[HSE06+D3(BJ)] Au2ClF3 (space group C2): computed smallest direct gap = 0.414 eV
[HSE06] hcp Gd (space group P63/mmc): magnetic moment = 7.83 μB per atom; vs measured: saturation moment per atom = 7.63 μB (low-temperature saturation magnetization)
[r²SCAN] SrAuS2 (space group R-3m) (remark: doubtful: the cell's symmetry or starting geometry may have kept it from a lower structure): density = 4.375 g/cm³
[PBEsol+D3(BJ)] stannite CZGeS, shear strain of +3% between the [001] and [100] directions: computed smallest direct gap = 0.488 eV; vs measured: unstrained Cu2ZnGeS4 (stannite, I-42m): band gap = 2.25 eV (300 K, direct)